rock-salt InAs [Fm-3m] | DFT (PBEsol) | bulk modulus K: 73 GPa; vs measured: bulk modulus 40.6 GPa (rock-salt, high-pressure phase, extrapolated to zero pressure, EDXD)
MnCoPd2 [Pmmm], (100)-plane biaxial strain: +2.4% | DFT (PBE) | maximum first-shell bond length around manganese: 2.798 Å | relative change in the (100) interplanar spacing: -1.576 %
Mo2Ru3Co [Cm], uniaxial strain ∥ [010]: +2.4%, transverse dimensions constant | SevenNet-l3i5 (machine-learned potential) | energy relative to the unstrained structure: 8.113 meV per atom | uniaxial stress (tension positive): 7.424 GPa
Ba4WMn3O12 [Im-3m] | PBE+U | ΔEf: -2.59 eV per atom
ZrPtS4 [C2/m] | rVV10 | electron band mass: 0.39 mₑ
ZnSnO2 [Pm] | MACE-MPA-0 (machine-learned potential) | atomic volume: 15.0 Å³ per atom
AsN [Cmc21] | rev-vdW-DF2 | Debye characteristic temperature from elastic data: 345.4 K
B4Al2P5As [Pmm2] | DFT (PBEsol) | mass per unit volume: 3.118 g/cm³ | average nearest-neighbour interatomic distance: 2.064 Å | unit-cell parameter a: 3.381 Å | length of lattice vector b: 3.404 Å | lattice parameter c: 15.13 Å | average nearest-neighbor distance at the 4-coordinate B site: 2.022 Å
Mn3BPO7 [Cm] | PBE+U | magnetization M: 0.00 μB/atom
ordered Sn0.5Ge0.5O2 [Cmmm] | DFT (PBEsol) (remark: doubtful) | ε(0): 13.6
CaAg2GeO4 [I-42m] | DFT (r2SCAN) (remark: doubtful) | harmonic average of the effective mass of holes over crystal directions: 3.076 mₑ
gamma-WO3 | DFT (PBE) | atomic volume: 14.4 Å³ per atom; vs measured: volume 13.24 Å³/atom (diffraction)
MgPbSSe [P3m1] | GW (G0W0@LDA) | calculated bandgap: 1.74 eV
Ge2Sb2Te5 [Cm], +2.4% uniaxial strain along [001], other dimensions held | hybrid DFT (HSE06) | calculated bandgap: 0.00 eV; vs measured: Ge2Sb2Te5 (hexagonal): optical gap 0.5 eV (degenerate p-type, Burstein-Moss shifted)
GeTe [F-43m] | LDA (VWN) (remark: doubtful: it includes the strain energy of another functional's geometry) | energy relative to the rock-salt phase: 364.8 meV per atom
Mg2ZnO3 [P-3m1] | DFT (LDA) | atomic volume: 9.3 Å³ per atom
MgZnO2 [R-3m], -1.2% uniaxial strain along [0001] | MACE-MPA-0 (machine-learned potential) | energy relative to the unstrained structure: 1.143 meV per atom | uniaxial stress (tension positive): -3.069 GPa
TiZr2TaSe8 [C2/m], (100)-plane biaxial strain: -1.5% | GFN1-xTB (tight binding) (remark: doubtful: it relaxed to a cell whose proportions differ from the given one's by over 8%) | DOS within ~0.4 eV of EF: 0.694 states/eV per atom | energy relative to the unstrained structure: 2.842 meV per atom | mean biaxial stress (tension positive): -1.566 GPa
Sc6InN7 [R-3m], +3% biaxial strain in the (0001) plane | DFT (PBEsol) | mean biaxial stress (tension positive): 12.87 GPa
La2TiFeO6 [R-3], +2% biaxial strain in the (0001) plane | HSE03 | highest spin magnetic moment among all atomic sites: 3.647 μB
Li6S2HI [C2], (001)-plane biaxial strain: -3% | DFT (PBEsol) | atomic volume: 17.6 Å³ per atom
WN [P63mc], (0001)-plane biaxial strain: +2% | MACE-MPA-0 (machine-learned potential) | energy relative to the unstrained structure: 10.70 meV per atom | mean biaxial stress (tension positive): 6.250 GPa
VMn2Al [P42/mmc] | DFT (PBEsol) (remark: doubtful) | DOS within ~0.4 eV of EF: 0.753 states/eV per atom | highest spin magnetic moment among all atomic sites: 1.302 μB; vs measured: VMn2Al (Fm-3m): ordered moment 1.5 μB (for Mn, give or take 0.3, by neutron diffraction)
Ba2ZrHfO6 [Fm-3m], with the lattice vectors of Ba2ZrTiO6 | HSEsol | calculated minimum vertical band gap: 5.030 eV
YSc2N3 [P-3m1] | DFT (PBEsol) | ΔEf: -1.98 eV per atom
tetragonal SrTiO3 [I4/mcm], (001)-plane biaxial strain: -3% | MACE-MPA-0+D3(BJ) (machine-learned potential) | energy relative to the unstrained structure: 21.96 meV per atom | mean biaxial stress (tension positive): -10.10 GPa
Cu2Co2AsSb [P4mm], +0.75% uniaxial strain parallel to [110] | SevenNet-l3i5 (machine-learned potential) | atomic volume: 14.4 Å³ per atom
La2ScRuO6 [P4/mmm] | MACE-MPA-0 (machine-learned potential) | atomic volume: 13.0 Å³ per atom
Ruddlesden-Popper Ba2ZrO4, +3% uniaxial strain parallel to [110] | rigid-ion Morse (force field) | energy relative to the unstrained structure: 7.737 meV per atom | uniaxial stress (tension positive): 4.811 GPa
Ga4Al2PAs5 [Cm], (100)-plane biaxial strain: +3% | DFT (PBEsol) | atomic volume: 23.4 Å³ per atom
Hf2ZrS6, sheet, +1% biaxial strain in its plane | DFT (PBEsol) | valence band maximum below the vacuum level: 6.39 eV
Hg2ZnTe3 [C2], -0.5% uniaxial strain parallel to [100] | DFT (PBE) | energy relative to the unstrained structure: 0.062 meV per atom | uniaxial stress (tension positive): -0.134 GPa